Computed values

Task: estimate the GGA-PBEsol result for Pd2AgGa [#123].
Answer: lowest q = 0 optical phonon frequency ν_opt (minus sign if imaginary) 102.5 1/cm

Q: What does SCAN+rVV10 give for a neutral Au-on-Ga antisite in Au3GaAl2 [P21/m] (24-atom cell)?
A: The DOS near EF (about ±0.4 eV) is 0.273 states/eV per atom.

Q: What does GGA-PBEsol give for ordered Ga0.2Al0.8P0.2As0.8(010) [#8] (6.0 Å thick layer)?
A: The CBM depth below vacuum is 5.13 eV.

Q: What does r²SCAN give for a lead atom occupying a gallium lattice site (site 2 of 6) in Ga6AlSb7 [#8] (sublattice concentration 1/18) (remark: doubtful)?
A: The substitution energy E_sub is 1.21 eV.

Q: What does r²SCAN give for the (110) surface of Sr2Zr3O8 [C2/m] (11.2 Å film)?
A: The γ_surf is 1.06 J/m².

Q: What does GGA-PBEsol give for a tungsten atom occupying a titanium lattice site in GdFeO3-type YTiO3 (sublattice concentration 1/8) (remark: doubtful)?
A: The substitution energy E_sub is 4.65 eV.

Q: What does GGA-PBEsol give for Ag2Te2Se(100) [#12] (3.5 Å thick layer)?
A: The DOS near EF (about ±0.2 eV) is 0.659 states/eV per atom.

Q: What does r²SCAN give for Ge substituting for In (site 1 of 2) in CsInBr3 [R-3] (1 in 6)?
A: The a is 8.046 angstrom, the c lattice constant is 19.78 angstrom, the average distance from the dopant site to its 6 nearest neighbors is 2.745 angstrom and the relative variation of the volume per atom is -3.243 %.

Task: estimate the GW (G0W0@r²SCAN) result for Ag2Te3Mo3O16 [C2].
Answer: theoretical largest gap near EF 3.516 eV and theoretical E_LUMO − E_HOMO 3.516 eV
When Ag2Te3Mo3O16 (C2) is measured, the band gap is 2.85 eV.

Task: estimate the GGA-PBEsol result for a manganese atom occupying a hafnium lattice site in HfTiP [#157] (sublattice concentration 1/9).
Answer: substitution energy E_sub 2.15 eV

Q: What does DFT-LDA give for MgHfBi(100) [#129] (4.3 Å thick layer) (remark: doubtful: it includes the strain energy of another functional's geometry)?
A: The γ_surf is 1.28 J/m².

Task: estimate the HSE result for a (010) film of TaRu (about 10 Å thick, with Cu for the outermost Ru).
Answer: theoretical bandgap energy 0.00 eV

Task: estimate the r²SCAN result for a gallium atom occupying a gold lattice site (7-fold site) in Au4Sn2Sb [#11] (sublattice concentration 1/16).
Answer: substitution energy E_sub 0.34 eV

Q: What does r²SCAN give for Ba3Mg2Al7 [#12]?
A: The DOS near EF (about ±0.4 eV) is 0.416 states/eV per atom.

Task: estimate the HSE12 result for TiSiO4 [#186].
Answer: theoretical bandgap energy 6.47 eV

Q: What does r²SCAN+D3(BJ) give for Se substituting for S (site 4 of 5) in ZrMo3S5Te3 [P3m1] (1 in 20)?
A: The substitution energy E_sub is 0.65 eV.